{"compound": "rosiaite-type calcium metaantimonate", "measured": "volume 13.27 Å³/atom (294 K, diffraction)", "method": "SCAN", "average volume per atom [A^3/atom]": 13.3}
{"compound": "monoclinic AlV5", "space_group": "No. 12", "system": "Nb_V (site 1 of 3), 1 out of 20", "method": "optB86b-vdW", "density of states N(E) averaged over approximately EF ± 0.4 eV [states/eV per atom]": 1.113}
{"compound": "tetragonal VTi3Zr2C6", "space_group": "No. 123", "system": "Ta_Ti (site 2 of 2), 1 out of 12", "method": "PET-OMAD-S (machine-learned potential)", "ΔE_sub [eV]": -0.35}
{"compound": "(001)-oriented monoclinic Rh2CrTe4 surface", "space_group": "No. 12", "system": "5.9-Å-thick slab", "method": "HSE06 hybrid DFT", "remark": "doubtful: it includes the strain energy of another functional's geometry", "surface energy γ [J/m²]": 1.22}
{"compound": "orthorhombic AlGaScP3", "space_group": "No. 21", "method": "r2SCAN+rVV10", "remark": "doubtful: it includes the strain energy of another functional's geometry", "heat of formation [eV atom⁻¹]": -0.71}
{"compound": "rhombohedral Ga3ZnZr2", "space_group": "No. 166", "system": "Ti_Zr, 1 out of 8", "method": "PET-MAD-S 1.6 (machine-learned potential)", "ΔE_sub [eV]": 0.68}
{"compound": "ZnCrPO5", "space_group": "P-1", "system": "Au substituting for Zn, 1 in 4", "method": "r2SCAN+rVV10", "net μ_spin per cell [μ_B]": 1, "largest single-site spin moment (m_max) [μ_B]": 2.451}
{"compound": "hexagonal PdPtLa2P2", "space_group": "No. 187", "method": "r2SCAN meta-GGA", "a-axis length [Å]": 4.246, "lattice parameter c [Å]": 8.137}
{"compound": "rhombohedral TiZr4Hf3N8", "space_group": "No. 166", "system": "Cl_N (next to 3 Hf and 3 Zr), 1 out of 16", "method": "r2SCAN meta-GGA", "a-axis length [Å]": 6.452, "lattice parameter c [Å]": 15.94, "mean dopant-site bond length (CN = 6) [Å]": 2.502, "lattice volume change on a per-atom basis [%]": 3.220}
{"compound": "monoclinic Ge2SnF8", "space_group": "No. 12", "method": "optB86b-vdW", "computed largest gap near EF [eV]": 3.310, "computed gap between the highest occupied and lowest unoccupied levels [eV]": 3.310}
{"compound": "Sc5Cu4Al", "space_group": "P4/mmm", "system": "(110) surface, 9.1 Å film", "method": "DFT (PBEsol)", "surface energy γ [J/m²]": 1.45}
{"compound": "trigonal ZnCuHf", "space_group": "No. 157", "system": "Pd_Cu (next to 6 Hf and 3 Zn), 1 out of 9", "method": "r2SCAN+SOC", "density of states N(E) averaged over approximately EF ± 0.4 eV [states/eV per atom]": 0.553}
{"compound": "B4PAsBiSb", "space_group": "Pm", "method": "r2SCAN meta-GGA", "remark": "doubtful", "electron effective mass [m_0]": 0.31}
{"compound": "monoclinic TaCu2LiSe2S2", "space_group": "No. 3", "method": "DFT-LDA", "remark": "doubtful", "hole effective mass (harmonic mean over directions) [m_0]": 0.725}
{"compound": "Pd2Ba3Ge4", "system": "(110)-cut slab, thickness t ≈ 8 Å (ordered-cell indices), Pt substitution at the outermost Pd sites", "method": "DFT (PBEsol)", "density of states N(E) averaged over approximately EF ± 0.2 eV [states/eV per atom]": 0.638}
{"compound": "Mg3La4Co2", "space_group": "P2/m", "system": "neutral La vacancy (15-fold site), 36-atom cell, from the pure elements", "method": "PET-MAD-S 1.6 (machine-learned potential)", "formation enthalpy [eV]": 2.40}
{"compound": "(001)-oriented cubic HgPd surface", "space_group": "No. 198", "system": "10.4-Å-thick slab", "method": "DFT (PBEsol)", "E_vac − EF [eV]": 4.73}
{"compound": "Rh4NiZn", "space_group": "C2/m", "system": "(010) surface, 7.9 Å film", "method": "HSE06 hybrid DFT", "computed band gap Eg [eV]": 0.00}
{"compound": "monoclinic Zn5Cd3S5Se3", "space_group": "No. 8", "system": "V_Zn[0] (site 4 of 5), 32 atoms/cell", "method": "r2SCAN+D3(BJ)-ATM", "computed largest gap near EF [eV]": 1.867, "computed gap between the highest occupied and lowest unoccupied levels [eV]": 0.000}
{"compound": "(100)-oriented monoclinic Cu4Ni3 surface", "space_group": "No. 12", "system": "5.4-Å-thick slab", "method": "r2SCAN+rVV10", "density of states N(E) averaged over approximately EF ± 0.2 eV [states/eV per atom]": 0.741, "spin polarisation near the Fermi level [%]": -51.70, "largest single-site spin moment (m_max) [μ_B]": 0.774}
{"compound": "rhombohedral indium(III) oxide", "measured": "In2O3 (Ia-3): refractive index 1.9985 (minimum-deviation prism)", "method": "HSEsol", "lowest photon energy hν with α ≥ 10 μm⁻¹ [eV]": 3.784, "reflectance (589 nm) [%]": 11.85, "589 nm refractive index": 2.050, "absorption index k at 589 nm": 0.000, "193 nm refractive index": 2.193, "absorption index k at 193 nm": 0.489}
{"compound": "(001)-oriented orthorhombic NiTiSc surface", "space_group": "No. 62", "system": "11.0-Å-thick slab", "method": "HSE06 hybrid DFT", "E_vac − EF [eV]": 2.77}
{"compound": "monoclinic LiH3O2", "space_group": "No. 12", "measured": "formation enthalpy -790.5 kJ/mol (298 K)", "method": "r2SCAN+D3(BJ)", "heat of formation [eV atom⁻¹]": -1.41}
{"compound": "RuCo2CuAl4", "space_group": "P4/mmm", "system": "Ni substituting for Co (site 1 of 2), 1 in 8", "method": "DFT (PBEsol)", "density of states N(E) averaged over approximately EF ± 0.4 eV [states/eV per atom]": 0.358}
{"compound": "ZrPtPd2", "space_group": "P4/mmm", "method": "r2SCAN meta-GGA", "remark": "doubtful: the average over energy may be far from the value at the Fermi level itself, and can even change the other way", "density of states N(E) averaged over approximately EF ± 0.4 eV [states/eV per atom]": 0.458}
{"compound": "Y8Ge3TeSe4", "space_group": "R-3m", "system": "S substituting for Se (site 1 of 2), 1 in 8", "method": "r2SCAN+SOC", "remark": "doubtful: it includes the strain energy of another functional's geometry", "ΔE_sub [eV]": -0.50}
{"compound": "ScPtAu", "space_group": "I4mm", "system": "Ti substituting for Sc, 11.1% Ti", "method": "DFT (PBEsol)", "density of states N(E) averaged over approximately EF ± 0.4 eV [states/eV per atom]": 0.471}
{"compound": "(001)-oriented orthorhombic Al2AuMg8 surface", "space_group": "No. 71", "system": "7.1-Å-thick slab", "method": "r2SCAN meta-GGA", "E_vac − EF [eV]": 4.02}
{"compound": "(110)-oriented orthorhombic BiAg2SbSe4 surface", "space_group": "No. 74", "system": "8.6-Å-thick slab", "method": "HSE06 hybrid DFT", "computed band gap Eg [eV]": 0.73}
{"compound": "Fe3Sn", "space_group": "P63/mmc", "system": "(10-10) surface, 4.6 Å film", "method": "HSE06 hybrid DFT", "computed band gap Eg [eV]": 0.00}
{"compound": "(001)-oriented tetragonal CdRb2F4 surface", "space_group": "No. 139", "system": "20.7-Å-thick slab", "method": "HSE06 hybrid DFT", "computed band gap Eg [eV]": 5.83}
{"compound": "L12 InPt3", "system": "Ca_In, 1 out of 8", "method": "r2SCAN meta-GGA", "density of states N(E) averaged over approximately EF ± 0.4 eV [states/eV per atom]": 0.687}